Calculations on C6H4N2O4 [#14] with r2SCAN+rVV10 yield an enthalpy of formation of -0.10 eV/atom. Measurements on it find a formation enthalpy of -38.01 kJ/mol (combustion calorimetry).
Calculations on C40H28CuN2O6 [#2] with r2SCAN+rVV10 yield an enthalpy of formation of -0.10 eV/atom.
Calculations on PtMo3Ti4 [#47] with r2SCAN yield an enthalpy of formation of -0.35 eV/atom.
Calculations on Y2O2Te [#70] with r2SCAN yield an enthalpy of formation of -3.18 eV/atom.
With r2SCAN, we obtain for AgPd7Te2 [#139] an enthalpy of formation of -0.19 eV/atom.
With r2SCAN+rVV10, we obtain for Bi2AlLiK2 [#72] an enthalpy of formation of -0.53 eV/atom.
With r2SCAN+rVV10, we obtain for Tl3KCl4 [#65] an enthalpy of formation of -1.45 eV/atom.
With r2SCAN, we obtain for VAg2CsO4 [#121] an enthalpy of formation of -1.62 eV/atom.
With r2SCAN, we obtain for Ag2AcBS4 [#23] an enthalpy of formation of -1.02 eV/atom.
With r2SCAN+rVV10, we obtain for RuRb2Br4F2 [#12] an enthalpy of formation of -1.64 eV/atom.
Calculations on YFePdGe2 [I-4m2] with r2SCAN yield an enthalpy of formation of -0.63 eV/atom.
With r2SCAN, we obtain for AuPtBa4 [#123] an enthalpy of formation of -0.61 eV/atom.